Calculated properties

* aluminium tetraoxycarbide [Cc]: HSE calculated band gap Eg 4.97 eV
* NiPd2Te2 [P-4m2]: r²SCAN cell volume per atom 19.3 Å3/atom
* lanthanum orthoniobate [I41/a]: HSE cell volume per atom 14.1 Å3/atom [experiment: LaNbO4 (C2/c): volume 13.95 Å³/atom (diffraction)]
* sodium lithium iron fluoride NaLi2FeF6 [P-31c]: r2SCAN+U E_form -2.91 eV per atom
* MnFePt2 intermetallic [Pmmm]: r²SCAN crystal density 14.56 g/cm^3, ΔE vs. competing phases 16 meV atom⁻¹, cohesion energy 5.35 eV per atom, density of states at the Fermi level 0.46 per eV per atom
* MnThI6 [R3]: r2SCAN+U E_form -1.21 eV per atom
* VBr2Cl [Fddd]: r²SCAN cell volume per atom 27.5 Å3/atom
* lithium metazirconate [C2/m]: r²SCAN crystal density 4.11 g/cm^3, cohesion energy 5.82 eV per atom [experiment: Li2ZrO3 (C2/c): density 4150 kg/m³ (298 K, theoretical density)]
* BeCN2 [I-4m2]: r2SCAN+rVV10 crystal density 2.17 g/cm^3, ΔE vs. competing phases 73 meV atom⁻¹, cohesion energy 5.87 eV per atom
* sodium aluminum molybdenum fluoride Na2AlMoF6 [I4/mmm]: r2SCAN+U cell volume per atom 15.5 Å3/atom
* yttrium thorium oxide Y2Th5O13 [P1]: r²SCAN ΔE vs. competing phases 60 meV atom⁻¹
* LaSi2 [P6/mmm]: r²SCAN E_form -0.67 eV per atom [experiment: LaSi2 (I41/amd): formation enthalpy -44.4 kcal/mol (298 K)]
* CsCuO2 [Cmcm], no spin: r²SCAN calculated smallest direct gap 1.64 eV
* vanadium(II) oxide [P63/mmc]: HSE Eg (HSE06) 3.35 eV
* silver mercury vanadium oxide AgHgVO4 [C2]: r²SCAN E_form -1.42 eV per atom
* Rh3HgPb2 intermetallic [P6/mmm]: r²SCAN crystal density 12.42 g/cm^3, cohesion energy 3.81 eV per atom, density of states at the Fermi level 0.71 per eV per atom
* LuOs2 intermetallic [Fd-3m]: r²SCAN cell volume per atom 17.3 Å3/atom
* Pb3BrF5 [P21/m]: GGA-PBE calculated smallest direct gap 3.95 eV
* mercury manganese fluoride HgMnF6 [R-3]: GGA-PBE cell volume per atom 14.7 Å3/atom
* Fe(OH)Cl2·H2O [P1], double counting: following, kelvin: 600: PBEsol+DMFT at 600 K, paramagnetic band gap of the paramagnetic state from DMFT 4.1 eV, largest long-lived local moment of the paramagnet along a single axis from dynamical mean-field theory 4.7 μB, maximum root-mean-square z component of the instantaneous local moment in DMFT 4.75 μB
* RbCuCoF6 [C2/c]: r²SCAN E_form -2.31 eV per atom
* BaCuSeF [P4/nmm]: DD-r2SCANH with spin-orbit coupling calculated band gap Eg 2.95 eV [experiment: band gap 3.0 eV (298 K, bulk sample, undoped)]
* Y4AsP2 [C2/c]: GGA-PBE E_form -1.40 eV per atom
* Ti2Nb3Re2Cu [R-3m]: r²SCAN calculated band gap Eg 0.00 eV
* L12 YPd3(1 1 0) [Pm-3m]: r²SCAN workfunction 4.02 eV
* rubidium sodium rhodium bromide Rb2NaRhBr6 [P-3m1]: r2SCAN+rVV10 cell volume per atom 31.4 Å3/atom
* CsLiF2 [Ima2]: HSE calculated band gap Eg 8.38 eV
* Rh4Pd2Hg7Pb5 [Cm]: r2SCAN+rVV10 crystal density 13.39 g/cm^3, cohesion energy 3.05 eV per atom, density of states at the Fermi level 0.41 per eV per atom
* TiTa2Os4RhB2 [P4/mbm]: GGA-PBE cell volume per atom 13.3 Å3/atom
* sodium lithium chloride NaLi2Cl3 [P42/mnm], compare: mixture: DFT-LDA V_LDA 21.92 Å3/atom, E_form calculated within the LDA -1.939 eV per atom
* titanium platinum zinc antimonide Ti3Pt3ZnSb2 [Cc]: r²SCAN crystal density 10.01 g/cm^3, ΔE vs. competing phases -30 meV atom⁻¹, cohesion energy 5.05 eV per atom
* cesium hexachlorobismuthate(III) [P21/c]: r2SCAN+rVV10 magnetization M 0.00 μB per atom